Computed values

| Formula | Symmetry | System | observed | Functional | Remark | Result |
|---|---|---|---|---|---|---|
| trigonal Ga₃InTe₄ | P3m1 | - | - | PBE0 | - | calculated lowest direct band-gap energy E_dir 1.561 eV |
| cubic aluminium nitride (AlN) | F4̄3m | [001] axis strained uniaxially by -2% | AlN (F-43m): highest zone-centre phonon = 646 cm⁻¹ (film, infrared spectroscopic ellipsometry) | DFT (PBE) | without LO-TO splitting | highest-frequency Γ mode without LO–TO splitting 646 cm⁻¹ |
| trigonal W₂S₃Se | P3m1 | - | - | PBE+D3(BJ) | - | calculated lowest direct band-gap energy E_dir 1.435 eV |
| monoclinic NiIr₂HfSi₄ | Pm | - | - | LAK | doubtful: it includes the strain energy of another functional's geometry | formation energy from the elements -0.46 eV/atom |